DFT results

ZnHfN2 (R-3m) / DFT (r2SCAN) / mean atomic volume 13.8 Å3/atom
CuNi2O4 (Fd-3m) / DFT (r2SCAN) / mean atomic volume 9.5 Å3/atom
calcite-type CrBO3 / hybrid DFT (HSE06) / mean atomic volume 8.6 Å3/atom [experiment: volume 8.59 Å³/atom (diffraction)]
Mg5Zn2O7 (C2/m) / hybrid DFT (HSE06) / mean atomic volume 9.4 Å3/atom